[PBE+U] rhombohedral BiFeO3 (R3c, No. 161): unit-cell edge length a = 5.619 Å, cell parameter along the c axis = 14.05 Å; vs experiment: a = 5.574, c = 13.856 Å (rhombohedral perovskite, powder, calcined at 840 C, multiphase sample, XRD Rietveld)
[GGA-PBEsol] SnGeSi2O8 (P3m1, No. 156): unit-cell edge length a = 5.484 Å, cell parameter along the c axis = 9.394 Å, mass density = 2.549 g/cm3, avg. NN distance rNN = 1.669 Å
[PBE+U] Cu4V3SbO8 (C2/m, No. 12): unit-cell edge length a = 11.17 Å, lattice constant b = 6.460 Å, cell parameter along the c axis = 6.850 Å, β (conventional cell) = 123.0 deg
[r²SCAN] MgCdZn2O4 (magnesium cadmium zinc oxide) (P3m1, No. 156), +1.5% biaxial strain parallel to (0001): unit-cell edge length a = 3.363 Å, cell parameter along the c axis = 21.40 Å, mass density = 5.252 g/cm3, avg. NN distance rNN = 2.008 Å, minimum first-shell distance around Cd = 2.148 Å, longest Cd bond length in the first coordination shell = 2.237 Å
[GGA-PBEsol] Cd2Zn6S5Se3 (P3m1, No. 156): unit-cell edge length a = 3.927 Å, cell parameter along the c axis = 26.01 Å, mass density = 4.850 g/cm3, avg. NN distance rNN = 2.377 Å
[GGA-PBEsol] Cs2ZnF4 (cesium zinc fluoride) (I4/mmm, No. 139), under an applied pressure of 2 GPa: unit-cell edge length a = 4.196 Å, cell parameter along the c axis = 14.10 Å, mass density = 5.446 g/cm3, avg. NN distance rNN = 2.297 Å, mean bond length between the Zn site and its 6 nearest neighbours = 2.061 Å
[GGA-PBE] TiVGeSi3 (C2, No. 5), uniaxial [001] strain of -0.8%: unit-cell edge length a = 4.755 Å, lattice constant b = 8.247 Å, cell parameter along the c axis = 4.841 Å, mass density = 5.103 g/cm3, avg. NN distance rNN = 2.516 Å, minimum first-shell distance around Ti = 2.529 Å
[GGA-PBEsol] B1 NaF: unit-cell edge length a = 4.628 Å, mass density = 2.813 g/cm3, avg. NN distance rNN = 2.314 Å, minimum first-shell distance around Na = 2.314 Å, longest Na bond length in the first coordination shell = 2.314 Å; vs experiment: a = 4.62 Å (298 K), density = 2.79 g/cm³ (villiaumite, cubic)
[rev-vdW-DF2] h-BN (P63/mmc), +0.8% uniaxial strain along [1-100]: unit-cell edge length a = 2.524 Å, cell parameter along the c axis = 6.550 Å, mass density = 2.292 g/cm3, avg. NN distance rNN = 1.452 Å, minimum first-shell distance around N = 1.452 Å, longest N bond length in the first coordination shell = 1.458 Å; vs experiment: unstrained BN (hexagonal (layered), P63/mmc): a = 2.504, c = 6.661 Å; unstrained BN (layered, graphite-like, P63/mmc): density = 2.25 g/cm³
[PBE+U] Cs2Li2CrO4 (P-1): unit-cell edge length a = 5.770 Å, lattice constant b = 5.891 Å, cell parameter along the c axis = 9.622 Å
[GGA-PBE] CdZnTe2 (cadmium zinc telluride) (Pmm2, No. 25), +0.5% biaxial strain parallel to (001): unit-cell edge length a = 4.534 Å, lattice constant b = 4.535 Å, cell parameter along the c axis = 19.20 Å, mass density = 5.463 g/cm3, avg. NN distance rNN = 2.751 Å, minimum first-shell distance around Te = 2.703 Å
[GGA-PBE] BaSrTi2O6 (Amm2), +3% biaxial strain in the (001) plane: unit-cell edge length a = 8.155 Å, lattice constant b = 5.862 Å, cell parameter along the c axis = 5.649 Å, mass density = 5.123 g/cm3, avg. NN distance rNN = 2.064 Å, minimum first-shell distance around Ba = 2.745 Å
[GGA-PBEsol] MnFeTi2O6 (manganese iron titanium oxide) (R3, No. 146), under an applied pressure of 3 GPa: unit-cell edge length a = 5.009 Å, cell parameter along the c axis = 13.75 Å, mass density = 5.043 g/cm3, avg. NN distance rNN = 1.915 Å, minimum first-shell distance around Fe = 2.009 Å, longest Fe bond length in the first coordination shell = 2.116 Å
[GGA-PBEsol] CsCl-type NdCd: unit-cell edge length a = 3.805 Å, mass density = 7.735 g/cm3, avg. NN distance rNN = 3.295 Å, minimum first-shell distance around Cd = 3.295 Å, longest Cd bond length in the first coordination shell = 3.295 Å; vs experiment: a = 3.82 Å (powder X-ray diffraction)
[GGA-PBE] TiNbCN (R3m): unit-cell edge length a = 3.088 Å, cell parameter along the c axis = 15.24 Å, mass density = 6.599 g/cm3, avg. NN distance rNN = 2.165 Å, minimum first-shell distance around Nb = 2.194 Å, longest Nb bond length in the first coordination shell = 2.234 Å
[GGA-PBE] ScLuTi2O6 (scandium lutetium titanium oxide) (P-3m1, No. 164): unit-cell edge length a = 3.386 Å, cell parameter along the c axis = 12.15 Å, mass density = 5.667 g/cm3, avg. NN distance rNN = 2.034 Å, minimum first-shell distance around O = 1.955 Å, longest O bond length in the first coordination shell = 2.217 Å